Within DFT-PBEsol, the (11-20) face of millerite (NiS) [R3m, no. 160] (14.1 Å thick) is found to have a calculated electronic band gap of 0.0 eV. In experiments on bulk NiS (hexagonal NiAs-type, low-temperature phase, P63/mmc), the band gap is 0.15 eV (single crystal, optical reflectivity).

the (11-20) ferroelectric LiNbO3 surface [R3c, no. 161] (7.8 Å thick) was studied in DFT-PBE, where its E_vac − E_VBM equals 7.2 eV.